ScFeZn4 (F-43m), neutral Zn-on-Fe antisite, 24-atom cell, from the pure elements / hybrid DFT (HSE06) (remark: doubtful: it includes the strain energy of another functional's geometry) / formation energy 0.20 eV
monoclinic SnMg₄GeO₈ (No. 8) / TASK / computed band gap 4.83 eV
tetragonal ordered In₂.₅Ga₀.₅S₄ (No. 82), neutral Ga interstitial (Gaᵢ), 28-atom cell, chemical potentials of the pure elements / hybrid DFT (HSE06) (remark: doubtful: it includes the strain energy of another functional's geometry) / formation energy 0.55 eV
monoclinic AuCuPd₇ (No. 8) / DFT-PBEsol / bulk modulus 197 GPa
NiAs-type PtSn (P63/mmc), Zr substituting for Sn, 1 in 16 / rev-vdW-DF2 / density of states within about 0.4 eV of the Fermi level 0.371 states/eV per atom
orthorhombic TiWHf₂O₈ (No. 44), (010) facet, slab thickness = 10.1 Å / DFT (r2SCAN) (remark: doubtful) / surface energy 0.90 J/m²
chalcopyrite copper aluminum sulfide (No. 122), Mo dopant on a Cu site (Mo_{Cu}), 1/8 substitution / DFT-PBEsol / computed widest gap near the Fermi level 0.457 eV / computed gap between filled and empty levels 0.457 eV [observed: undoped CuAlS2 (I-42d): band gap 3.49 eV (300 K, optical)]
orthorhombic ordered SnSe₁.₅Te₀.₅ (No. 31), 2D sheet, 1 layer thick / HSE06+D3(BJ) / computed smallest direct gap 0.659 eV